First-principles data

r²SCAN gives the Co-Pd compound Co5Pd4 in I4/mmm a density of 10.33 g/cm³, a mean distance to the nearest neighbour of 2.481 Å, a lattice constant a of 7.816 Å, a lattice constant c of 3.792 Å and a mean distance from the Pd site to its 12 nearest neighbours of 2.669 Å.

PBEsol gives the V-Cr-Fe compound V8CrFe3 in C2/m a density of 7.267 g/cm³, a mean distance to the nearest neighbour of 2.422 Å, a lattice constant a of 8.238 Å, a lattice constant b of 5.790 Å, a lattice constant c of 6.351 Å and a β of the conventional cell of 108.9 °.

r2SCAN+rVV10 gives Pb2CuO2Cl2 in I4/mmm a density of 7.696 g/cm³, a mean distance to the nearest neighbour of 2.421 Å, a lattice constant a of 3.965 Å, a lattice constant c of 15.94 Å and a mean distance from the Pb site to its 4 nearest neighbours of 2.620 Å.

PBEsol gives CdCrF6 in R-3 a density of 4.244 g/cm³, a mean distance to the nearest neighbour of 1.874 Å, a lattice constant a of 5.188 Å, a lattice constant c of 14.02 Å and a mean distance from the Cr site to its 6 nearest neighbours of 1.824 Å. Experiment gives CdCrF6 (R-3) a = 5.14, c = 14.075 Å.